Simulation summary

rev-vdW-DF2 predicts that InNbS2Se2 in Pm (+1.5% uniaxial strain along [001]) (remark: doubtful) has a density of states within about 0.2 eV of the Fermi level of 0.184 states/eV per atom.
HSEsol gives rhombohedral ordered CdS0.6Se0.4 in R3m, rhombohedral ((0001) plane strained biaxially by +3%) a computed band gap of 1.55 eV.
LDA gives rock-salt zirconium nitride in Fm-3m, cubic (remark: without LO-TO splitting) a highest zone-center phonon frequency of 515 cm⁻¹.
PBEsol gives cubic Cd3Au in Pm-3m, cubic a volume of 19.2 Å³ per atom. Experimentally, Cd3Au (P63cm) has a volume of 20.38 Å³/atom (diffraction).
PBE predicts that monoclinic Ga2FeMnF10 in C2/m, monoclinic (+3% (001) biaxial strain, out-of-plane dimension fixed) has a largest spin moment on one atom of 4.111 μB and a mean in-plane stress, positive in tension of 5.361 GPa.
PBE gives tetragonal WSi2 in I4/mmm (-3.6% uniaxial strain along [001], other dimensions held) a lowest optical phonon at the zone centre (negative if imaginary) of 263.3 cm⁻¹.
r²SCAN predicts that Hg2Cd2S3Se in P3m1 (on the lattice of Hg2Zn2S3Se) has a computed smallest direct gap of 0.551 eV.
PBEsol gives monoclinic W7Ta in C2/m, monoclinic (-2.25% (001) biaxial strain, out-of-plane dimension fixed) a mean distance to the nearest neighbour of 2.669 Å, a shortest distance from W to its first shell of neighbours of 2.663 Å and a longest distance from W to its first shell of neighbours of 2.743 Å.
PBEsol gives LaSF in P4/nmm a computed smallest direct gap of 1.280 eV. In the lab, it shows a band gap of 2.71 eV (powder, diffuse reflectance).
PBE gives tetragonal Al2GaSb3 in I-4m2, tetragonal (+1% [001] uniaxial strain) a computed band gap of 0.77 eV.
GLLB-SC gives orthorhombic ordered Cd0.5Zn0.5S0.5Se0.5 in Pmm2, orthorhombic ((001) plane strained biaxially by +1.6%) a hole mass (harmonic mean over directions) of 0.323 m_e.
PBE gives trigonal NbV5C3N3 in P3m1, trigonal a volume of 9.3 Å³ per atom.
PBEsol gives monoclinic Hf2WSiO8 in Pm, monoclinic (at a pressure of 4.5 GPa) a density of states within about 0.4 eV of the Fermi level of 0.229 states/eV per atom.
PBEsol predicts that orthorhombic AlGaNP in Pmm2, orthorhombic (+1.5% strain along the [100] axis, no transverse cell relaxation) has an energy relative to the unstrained cell of 2.462 meV/atom and a uniaxial stress, positive in tension of 3.589 GPa.
PET-MAD-S 1.6 (machine-learned potential) predicts that tetragonal AgNaCl2 in P4/mmm, tetragonal has a formation energy of -1.38 eV per atom.
PBEsol gives α-quartz SiO2 in P3221 (+0.8% biaxial strain in the (0001) plane) a volume of 12.2 Å³ per atom. In the lab, unstrained SiO2 (P3221) shows a volume of 12.54 Å³/atom (diffraction).